Computed values

When KNaZnO2 (P21/c) is measured, the volume is 15.13 Å³/atom (diffraction). KNaZnO2 in C2/c was studied in HSE06, where its mean atomic volume equals 15.1 Å3/atom.
Within PBEsol, Sn$_2$In$_2$AuSb in R$\bar{3}$m is found to have a mean atomic volume of 25.0 Å3/atom.
Within PBEsol, Y$_3$AsS$_2$ in P$\bar{3}$m1 is found to have a mean atomic volume of 21.5 Å3/atom.
Hg$_4$Cd$_2$Se$_5$S in P1 was studied in PBEsol, where its mean atomic volume equals 28.1 Å3/atom.
GaAl4N5 in I4/m was studied in PET-OMat-S (machine-learned potential), where its mean atomic volume equals 8.7 Å3/atom.
Sn$_4$AuNi in P4/mmm was studied in r2SCAN, where its mean atomic volume equals 22.7 Å3/atom.
Within PBEsol, Ta3NbAu8 in Immm is found to have a mean atomic volume of 16.8 Å3/atom.
Within SevenNet-0+D3(BJ) (machine-learned potential), HgSnSe$_2$ in R3m is found to have a mean atomic volume of 29.4 Å3/atom.
CrNbMo$_2$W$_2$C$_6$ in Cm was studied in PBEsol (remark: doubtful: it relaxed to a cell whose proportions differ from the given one's by over 8%), where its mean atomic volume equals 10.1 Å3/atom.
Within HSE06, Zn$_4$Au$_3$PdSr$_4$ in Pm is found to have a mean atomic volume of 23.9 Å3/atom.
In the lab, VB (Cmcm) shows a volume of 9.16 Å³/atom (295 K, diffraction). Within PBEsol, VB in Pnma is found to have a mean atomic volume of 8.9 Å3/atom.
ordered Ba$_{1.5}$Sr$_{0.5}$Au$_2$Sn in C2 was studied in r2SCAN, where its mean atomic volume equals 29.8 Å3/atom.
Zn3AsPO8 in P1 was studied in PBEsol, where its mean atomic volume equals 11.7 Å3/atom.
Within PBEsol, ordered Zn$_{0.375}$Cd$_{0.625}$Se$_{0.125}$Te$_{0.875}$ in Pmm2 is found to have a mean atomic volume of 31.0 Å3/atom.
Within r2SCAN, BaLiP in P$\bar{6}$m2 is found to have a mean atomic volume of 25.4 Å3/atom.
GaCdPd$_4$ in P1 was studied in r2SCAN, where its mean atomic volume equals 15.7 Å3/atom.
ScCa$_2$O$_3$ in Immm was studied in r2SCAN, where its mean atomic volume equals 12.6 Å3/atom.
When Sb2SeTe2 (R-3m) is measured, the volume is 30.32 Å³/atom (302 K, diffraction). Sb$_2$SeTe$_2$ in C2/m was studied in r2SCAN+D3(BJ), where its mean atomic volume equals 30.9 Å3/atom.
LiIn2Se3I in P1 was studied in PBEsol, where its mean atomic volume equals 29.4 Å3/atom.
Experimentally, Bi2Se3 (R-3m) has a volume of 28.38 Å³/atom (diffraction). Within GFN1-xTB (tight binding), Bi2Se3 in Cm is found to have a mean atomic volume of 25.8 Å3/atom.
Ta6FeGa2 in P-62m was studied in r2SCAN, where its mean atomic volume equals 16.5 Å3/atom.
Within r2SCAN, RuSrTeO$_6$ in P312 is found to have a mean atomic volume of 14.2 Å3/atom.
Al$_3$Cu$_2$Pd in P4/mmm was studied in SevenNet-l3i5 (machine-learned potential), where its mean atomic volume equals 13.7 Å3/atom.
Within HSE06, Pb$_5$InCu$_4$Ti$_6$ in Amm2 is found to have a mean atomic volume of 18.5 Å3/atom.
Nb$_4$TiTaGe$_4$ in P4/m was studied in r2SCAN, where its mean atomic volume equals 16.5 Å3/atom.
Y2Nb2C3 in C2/m was studied in r2SCAN+D3(BJ), where its mean atomic volume equals 15.5 Å3/atom.
TaCaSr$_2$O$_6$ in C2/m was studied in SevenNet-0 (machine-learned potential), where its mean atomic volume equals 14.8 Å3/atom.
Within PBEsol, HfZr3Pd4Ge4 in Pm is found to have a mean atomic volume of 16.7 Å3/atom.
Within PBEsol, VWTaC3 in P3m1 is found to have a mean atomic volume of 10.0 Å3/atom.
Co$_5$MoTa$_2$ in Pmmm was studied in r2SCAN, where its mean atomic volume equals 12.5 Å3/atom.
Within PBEsol, ordered AlAs$_{0.5}$Sb$_{0.5}$ in P3m1 is found to have a mean atomic volume of 25.9 Å3/atom.
Within PBEsol, Ag2AsSe3 in Imm2 is found to have a mean atomic volume of 24.9 Å3/atom.